First-principles data

HSE06 gives magnesium orthogermanate (space group Imma) a theoretical direct gap Eg^dir of 4.90 eV. When Mg2GeO4 (spinel, Fd-3m) is measured, the optical gap is 5.1 eV (film, spectroscopic ellipsometry).

HSE06 predicts that Sr2GaTaO6 (space group I4/m) has a theoretical direct gap Eg^dir of 5.74 eV, a D_calc of 7.08 g/cc and a signed distance to the hull of all other phases (positive above) of -16 meV/atom.

HSE06 gives orthorhombic barium hydride a theoretical direct gap Eg^dir of 4.43 eV.

HSE06 gives cubic pyrochlore cadmium pyroniobate a theoretical direct gap Eg^dir of 4.09 eV, a D_calc of 6.22 g/cc and a signed distance to the hull of all other phases (positive above) of 13 meV/atom. Experiment gives it a density of 6.28 g/cm³ (cubic, 298 K).

HSE06 gives CaGe3Se4 (space group Pm) a theoretical direct gap Eg^dir of 0.92 eV.

HSE06 predicts that yttrium gallium garnet (Y3Ga5O12) has a theoretical direct gap Eg^dir of 5.36 eV, a D_calc of 5.79 g/cc and a signed distance to the hull of all other phases (positive above) of -49 meV/atom. Experimentally, it has an optical gap of 5.93 eV (8 K, host exciton peak) and a density of 5.79 g/cm³ (garnet, single crystal, 298 K).

HSE06 predicts that Li2Ti3O7 (space group P21/m) has a theoretical direct gap Eg^dir of 4.85 eV.

HSE06 gives Zn2AlO2N (space group Cmc21) a theoretical direct gap Eg^dir of 3.28 eV, a D_calc of 4.97 g/cc and a signed distance to the hull of all other phases (positive above) of 29 meV/atom.

r²SCANh gives Ca2ScTaO6 (space group P21/c) a theoretical direct gap Eg^dir of 5.24 eV, a theoretical fundamental gap including spin–orbit effects of 5.17 eV, a D_calc of 5.51 g/cc and a signed distance to the hull of all other phases (positive above) of -32 meV/atom.

HSE06 gives CsLaZnTe3 (space group Cmcm) a theoretical direct gap Eg^dir of 2.29 eV. In experiments on CsLaZnTe3 (Cmcm), the band gap is 2.12 eV (orthorhombic, approximate).

PBE0 predicts that SrHf(BO3)2 (space group R-3) has a theoretical direct gap Eg^dir of 7.91 eV, a D_calc of 5.23 g/cc and a signed distance to the hull of all other phases (positive above) of -14 meV/atom.

HSE06 predicts that AgMg2GaTe4 (space group Pmn21) has a theoretical direct gap Eg^dir of 2.23 eV.

HSE06 predicts that Bi2Si2O7 (space group C2/m) has a theoretical direct gap Eg^dir of 3.56 eV, a D_calc of 6.35 g/cc and a signed distance to the hull of all other phases (positive above) of 60 meV/atom.

r²SCANh gives CaGeO3 (space group I41/a) a theoretical direct gap Eg^dir of 4.51 eV, a D_calc of 4.44 g/cc and a signed distance to the hull of all other phases (positive above) of -9 meV/atom. Experimentally, it has a density of 4.44 g/cm³ (garnet).

HSE06 predicts that MgCd2O3 (space group P-3m1) has a theoretical direct gap Eg^dir of 2.11 eV, a theoretical fundamental gap including spin–orbit effects of 2.09 eV, a D_calc of 6.97 g/cc and a signed distance to the hull of all other phases (positive above) of 53 meV/atom.

HSE06 gives Bi2Sn3Te2S4 (space group R-3m) a theoretical direct gap Eg^dir of 0.26 eV and a theoretical fundamental gap including spin–orbit effects of 0.08 eV.

r²SCAN+U gives clinopyroxene manganese metagermanate a theoretical direct gap Eg^dir of 1.87 eV and a theoretical fundamental gap including spin–orbit effects of 1.64 eV.

r²SCANh gives AgBSe2 (space group I-42d) a theoretical direct gap Eg^dir of 2.69 eV, a theoretical fundamental gap including spin–orbit effects of 2.66 eV, a D_calc of 6.03 g/cc and a signed distance to the hull of all other phases (positive above) of 46 meV/atom.

HSE06 predicts that BiZn2VO6 (space group P-1) has a theoretical direct gap Eg^dir of 4.07 eV. Measurements on it find a band gap of 2.4 eV (powder, diffuse reflectance).

HSE06 gives FeSbTe (space group P21/c) a theoretical direct gap Eg^dir of 1.06 eV.

HSE06 gives Y6FeSi2S14 (space group P3) a theoretical direct gap Eg^dir of 2.66 eV.

HSEsol gives ZnBeO2 (space group Pna21) a theoretical direct gap Eg^dir of 4.81 eV, a D_calc of 5.01 g/cc and a signed distance to the hull of all other phases (positive above) of 29 meV/atom.

HSE06 predicts that DyMg2Cr3S8 (space group R-3m) (remark: 4f levels left out) has a theoretical direct gap Eg^dir of 2.69 eV.

r²SCANh gives Ca4AsCl5 (space group Cmmm) a theoretical direct gap Eg^dir of 2.82 eV, a theoretical fundamental gap including spin–orbit effects of 2.76 eV, a D_calc of 2.47 g/cc and a signed distance to the hull of all other phases (positive above) of 32 meV/atom.